Computed values

With r2SCAN linear response, Monte Carlo, we obtain for TlCuO3 (R3c) a linear-response Néel temperature T_N of 646 K.
With r2SCAN linear response, Monte Carlo, we obtain for KFeF4 (potassium tetrafluoroferrate(III)) (Cmcm) a linear-response Néel temperature T_N of 192 K. When it is measured, the Néel temperature is 137 K.
With r2SCAN linear response, Monte Carlo, we obtain for CsFeSnSe3 (Fmmm) a linear-response Néel temperature T_N of 534 K.
Calculations on LiFeSe2 (I-42d) with r2SCAN linear response, Monte Carlo yield a linear-response Néel temperature T_N of 834 K.
With r2SCAN linear response, Monte Carlo, we obtain for CrPS4 (C2/m) a linear-response Néel temperature T_N of 54 K. Measurements on it find a Néel temperature of 37.9 K (by magnetometry, on a single crystal).
Calculations on KNiCoF6 (P2/m) with r2SCAN linear response, Monte Carlo yield a linear-response Néel temperature T_N of 360 K.
With r2SCAN linear response, Monte Carlo, we obtain for MnFeVTe3 (R3m) (transition: Néel) a linear-response Néel temperature T_N of 148 K.
With PBE linear response, Monte Carlo, we obtain for eta-Mn3N2 (I4/mmm) (transition: Néel) a linear-response Néel temperature T_N of 1119 K. As measured, Mn3N2 (I4/mmm) has a Néel temperature of 927 K.
With r2SCAN linear response, Monte Carlo, we obtain for PbBiCuFe2S6 (Cm) a linear-response Néel temperature T_N of 692 K.
With r2SCAN linear response, Monte Carlo, we obtain for Cs3Mn2Fe4As6 (Immm) (transition: Néel) a linear-response Néel temperature T_N of 536 K.
Calculations on AuVF7 (P1) with r2SCAN linear response, Monte Carlo yield a linear-response Néel temperature T_N of 56 K.
Calculations on Ni4FeO5 (C2/m) with r2SCAN linear response, Monte Carlo yield a linear-response Néel temperature T_N of 440 K.
With r2SCAN linear response, Monte Carlo, we obtain for LiCu3Ru2O6 (C2/m) a linear-response Néel temperature T_N of 172 K.
With r2SCAN linear response, Monte Carlo, we obtain for RbMn4AsSe3 (Amm2) (transition: Néel) a linear-response Néel temperature T_N of 459 K.
Calculations on Li4Ni3O3F4 (I4/mmm) (transition: Néel) with r2SCAN+U linear response, Monte Carlo yield a linear-response Néel temperature T_N of 198 K.
With r2SCAN linear response, Monte Carlo, we obtain for LiNi2FeO4 (I4/mmm) (transition: Néel) a linear-response Néel temperature T_N of 325 K.
With r2SCAN linear response, Monte Carlo, we obtain for LaAc3Fe4O12 (C2/m) a linear-response Néel temperature T_N of 694 K.
With r2SCAN linear response, Monte Carlo, we obtain for Mg3NiO4 (P4/mmm) a linear-response Néel temperature T_N of 199 K.
Calculations on BaFe2S4 (I422) with r2SCAN linear response, Monte Carlo yield a linear-response Néel temperature T_N of 491 K.
With the spins' linear response (PBE+U, then classical Monte Carlo), we obtain for GdReO4Br2 (I-4m2) (transition: Néel) a linear-response Néel temperature T_N of 1 K.
Calculations on CaFeSi (P4/nmm) (transition: Néel) with r2SCAN linear response, Monte Carlo yield a linear-response Néel temperature T_N of 297 K.
Calculations on CsTiCl4 (P4/mmm) with r2SCAN linear response, Monte Carlo yield a linear-response Néel temperature T_N of 61 K.
Calculations on Cs2Fe2O3Se (R32) (transition: Néel) with PBE+U linear response, Monte Carlo yield a linear-response Néel temperature T_N of 918 K.
With r2SCAN linear response, Monte Carlo, we obtain for Fe2SeS (P4mm) (transition: Néel) a linear-response Néel temperature T_N of 285 K.